DFT results

At the HSE06 hybrid DFT level, CaPbHgO2Cl2 (Cm) shows a calculated E_gap of 3.93 eV.
According to MN12-SX, C5H6IN3O2 (P212121) (at 0.5 GPa) has a calculated E_gap of 2.51 eV. In experiments on C5H6IN3O2 (P212121) at ambient pressure, the optical gap is 2.53 eV (UV-Vis transmission cutoff).
According to r2SCAN meta-GGA, K2HfTaO6 (P4/mmm) (P4/mmm chemical order, 33% hetero-pairs) has a calculated E_gap of 0.00 eV.
At the GW (G₀W₀@HSE06) level, Bi6O8Te (R-3) shows a calculated E_gap of 2.97 eV.
At the GW (G₀W₀@r2SCAN) level, Sc3GaAl4N8 (Cm) shows a calculated E_gap of 4.48 eV.
According to GW (G₀W₀@HSE06), KSbI4 (C2/m) (+1.5% biaxial strain in (100), no Poisson relaxation) has a calculated E_gap of 2.82 eV.
At the GGA-PBEsol level, Hf3Zr3CoBi2 (P-62m) shows a calculated E_gap of 0.00 eV.
According to DFT-LDA, Cs5AuO2Te (P4/mmm) (+1.5% strain along [001], no Poisson relaxation) has a calculated E_gap of 0.97 eV.
At the HSE12 level, Li2MgI4 (Imma) shows a calculated E_gap of 3.57 eV.
At the GGA-PBEsol level, Ag6BiSbO8 (R3) shows a calculated E_gap of 0.00 eV.
According to HSE06 hybrid DFT, In3Al2As2Sb3 (Cm) has a calculated E_gap of 0.74 eV.
According to GGA-PBEsol, Ag4SiGeS6 (P1) has a calculated E_gap of 0.70 eV.